First-principles data

formula, space group, case, theory, result, expt.
La7Cu6RhO21, R-3, -, r²SCAN, net moment 0.1 μB per atom, -
LaNi2, P63/mmc, "(10-12) surface, no spin", r²SCAN, surface energy 1.0 J/m², -
monoclinic La2BC, "C2/m, #12", (201) surface, GGA-PBEsol, work function 2.7 eV, -
tetragonal LuPO4, "I4_1/a, #88", -, r²SCAN, bulk modulus 183 GPa, LuPO4 (I41/amd): bulk modulus 169.3 GPa (Hill average of elastic constants measured by Brillouin scattering)